Simulation summary

ZnSnO2 (Imma) by DFT (PBE) => average volume per atom 18.9 Å^3/atom
Hf₂W (Cmmm, orthorhombic) by DFT (LDA) => density of states within about 0.2 eV of the Fermi energy 1.256 states/eV per atom
YLaCo₂Si₂ (P4mm, tetragonal) by DFT (PBE) => density of states within about 0.2 eV of the Fermi energy 0.771 states/eV per atom
antifluorite Li₂Te by DFT (PBEsol) => computed band gap Eg 2.39 eV
Pb₂SnSeTe₂ (Cm, monoclinic), biaxially strained by -1.5% in the (100) plane by MACE-MPA-0 (machine-learned potential) => total energy per atom referenced to zero strain 2.262 meV per atom, average in-plane stress (tensile positive) -0.740 GPa
rutile GeO₂ (P4₂/mnm, tetragonal) by PBE+U => computed minimum direct band gap 1.216 eV; vs measured: band gap 4.6 eV (rutile)
RuCoAl₂ (P4/mmm, tetragonal) by DFT (PBEsol) => density of states within about 0.2 eV of the Fermi energy 0.551 states/eV per atom, Fermi-surface average of vF 4.036 10⁵ m/s
willemite-II Si₃N₄ (I4̄3d, cubic), uniaxial strain ε = +1.6% along [001] by DFT (PBEsol) (remark: doubtful: the k-points may have missed a band edge, or a crossing of bands) => electron effective mass m* 0.73 mₑ; vs measured: Si3N4 (amorphous): electron mass 0.5 m_e (film, approximate value)
Ba₃SrNb₂O₉ (P6₃/mmc, hexagonal), pressurized to 6 GPa by LAK => electron effective mass m* 1.42 mₑ
GaFeO3 (R-3), -4.5% uniaxial strain along [1-100] by DFT (PBEsol) => net magnetic moment μ 0.00 μB per atom; vs measured: unstrained GaFeO3 (orthorhombic Pc2_1n, Pna21): saturation moment per atom 0.09 μB (ceramic, 5 K, vibrating sample magnetometry)
SrSnO₃ (R3̄, rhombohedral) by HSE06@PBE => computed band gap Eg 4.45 eV; vs measured: SrSnO3 (perovskite, Pnma): optical gap 4.06 eV
CsLiPb2Cl6 (P4/mmm), at 3 GPa by DFT (PBE) => cell parameter a 5.438 Å, cell length c 11.05 Å, calculated density 3.897 g/cc, mean distance to the closest neighbouring atom 2.930 Å
SnBi₂Se₄ (Fmmm, orthorhombic) by DFT (PBEsol) => density of states within about 0.4 eV of the Fermi energy 0.291 states/eV per atom, energy relative to the I4̄m2 ordering 32.59 meV per atom
Ca4P2O (I4/mmm), +2.25% biaxial strain in the (110) plane, other dimensions held by GLLB-SC => electron effective mass m* 0.35 mₑ
ZrSiC₂ (P3m1, trigonal) by AM05 => computed minimum direct band gap 0.760 eV
PbMgBr₂I₂ (Pmm2, orthorhombic) by HSE06@PBE => computed minimum direct band gap 3.329 eV